* L12 FeNi3 (space group Pm-3m): vdW-DF2 polycrystalline shear modulus G 70.3 GPa, isotropic Young's modulus 183 GPa, polycrystalline Poisson's ratio ν 0.305, C11 220 GPa, C12 125 GPa, C13 125 GPa [observed: C11 246 GPa (298 K), C12 148 GPa (298 K)]
* B1 AgCl: LAK polycrystalline shear modulus G 9.12 GPa, isotropic Young's modulus 25.7 GPa, polycrystalline Poisson's ratio ν 0.407, C11 63.7 GPa, C12 37.5 GPa, C13 37.5 GPa [observed: shear modulus 7.1 GPa, Young's modulus 20 GPa, Poisson's ratio 0.41 (cerargyrite), C11 60.1 GPa (NaCl type, single crystal, 298 K), C12 36 GPa (NaCl structure)]
* rock-salt RbCl (space group Fm-3m): DFT (PBEsol) polycrystalline shear modulus G 8.38 GPa, isotropic Young's modulus 21.5 GPa, polycrystalline Poisson's ratio ν 0.283, C11 38.8 GPa, C12 5.4 GPa, C13 5.4 GPa [observed: shear modulus 7.5 GPa (cubic, 293 K, polycrystal average from single-crystal data), Young's modulus 19 GPa (polycrystal, 298 K), Poisson's ratio 0.29 (cubic, 293 K, polycrystalline average calculated from single-crystal elastic data), C11 36.1 GPa (single crystal, 300 K), C12 6.3 GPa (295 K)]
* K2Ca(CO3)2 (space group R-3m): DFT (r2SCAN) polycrystalline shear modulus G 24.0 GPa, isotropic Young's modulus 62.6 GPa, polycrystalline Poisson's ratio ν 0.304, C11 129 GPa, C12 41.2 GPa, C13 32.6 GPa
* half-Heusler LaPdBi: PBE0 polycrystalline shear modulus G 37.7 GPa, isotropic Young's modulus 97.1 GPa, polycrystalline Poisson's ratio ν 0.289, C11 136 GPa, C12 47.1 GPa, C13 47.1 GPa [observed: Young's modulus 83 GPa (half-Heusler, polycrystal, spark plasma sintered, PEM)]
* Re2C (space group P63/mmc): vdW-DF2 polycrystalline shear modulus G 222 GPa, isotropic Young's modulus 547 GPa, polycrystalline Poisson's ratio ν 0.228, C11 610 GPa, C12 179 GPa, C13 165 GPa
* rutile FeF2 (space group P42/mnm): LAK polycrystalline shear modulus G 37.8 GPa, isotropic Young's modulus 102 GPa, polycrystalline Poisson's ratio ν 0.349, C11 135 GPa, C12 98.7 GPa, C13 90.8 GPa [observed: C11 126.5 GPa (1.5 K), C12 98.7 GPa (at 1.5 K), C13 93.04 GPa (1.5 K)]
* sperrylite (PtAs2): optB86b-vdW polycrystalline shear modulus G 87.3 GPa, isotropic Young's modulus 218 GPa, polycrystalline Poisson's ratio ν 0.247, C11 305 GPa, C12 63.3 GPa, C13 63.3 GPa
* rock-salt VN: AM05 polycrystalline shear modulus G 172 GPa, isotropic Young's modulus 443 GPa, polycrystalline Poisson's ratio ν 0.287, C11 686 GPa, C12 177 GPa, C13 177 GPa [observed: shear modulus 159 GPa (isotropic average), Young's modulus 357 GPa (NaCl type); VN (Fm-3m): Poisson's ratio 0.256 (film, VRH average of measured elastic constants), C11 533 GPa (film, line-focus acoustic microscopy), C12 135 GPa (film, line-focus acoustic microscopy)]
* CaZn2 (space group Imma): rVV10 polycrystalline shear modulus G 21.9 GPa, isotropic Young's modulus 56.5 GPa, polycrystalline Poisson's ratio ν 0.291, C11 96.8 GPa, C12 18.2 GPa, C13 37.4 GPa
* H-phase Ti2AlC: rev-vdW-DF2 polycrystalline shear modulus G 116 GPa, isotropic Young's modulus 273 GPa, polycrystalline Poisson's ratio ν 0.178, C11 308 GPa, C12 63.2 GPa, C13 63.3 GPa [observed: shear modulus 118.8 GPa (polycrystal, 298 K, resonant ultrasound spectroscopy), Young's modulus 277 GPa (polycrystal, ultrasonic speeds of sound), Poisson's ratio 0.169 (300 K, resonant ultrasound spectroscopy)]
* cubic perovskite KMnF3 (space group Pm-3m): MS2 polycrystalline shear modulus G 29.6 GPa, isotropic Young's modulus 77.8 GPa, polycrystalline Poisson's ratio ν 0.313, C11 123 GPa, C12 42.3 GPa, C13 42.3 GPa [observed: shear modulus 30.96 GPa (perovskite, single crystal, 298 K, Hill average of single-crystal constants, ultrasonic pulse), Poisson's ratio 0.294 (perovskite, single crystal, 298 K, Hill average of single-crystal constants, ultrasonic pulse), C11 114.6 GPa (perovskite, single crystal, 298 K, Brillouin light scattering), C12 39.7 GPa (perovskite, 293 K, sound velocity)]
* filled skutterudite CeOs4P12: DFT (r2SCAN) polycrystalline shear modulus G 131 GPa, isotropic Young's modulus 319 GPa, polycrystalline Poisson's ratio ν 0.217, C11 367 GPa, C12 98.9 GPa, C13 98.9 GPa
* YAP (YAlO3): B3LYP polycrystalline shear modulus G 119 GPa, isotropic Young's modulus 298 GPa, polycrystalline Poisson's ratio ν 0.252, C11 310 GPa, C12 138 GPa, C13 119 GPa
* L12-ordered CoPt3: PBE+D3 polycrystalline shear modulus G 105 GPa, isotropic Young's modulus 276 GPa, polycrystalline Poisson's ratio ν 0.319, C11 352 GPa, C12 205 GPa, C13 205 GPa [observed: C11 297 GPa (L12 ordered (Cu3Au type), single crystal, 300 K, inelastic neutron scattering)]
* Rb2CuCl4 (space group Cmce): vdW-DF3-opt2 polycrystalline shear modulus G 8.44 GPa, isotropic Young's modulus 22.0 GPa, polycrystalline Poisson's ratio ν 0.301, C11 47.3 GPa, C12 13.9 GPa, C13 13.7 GPa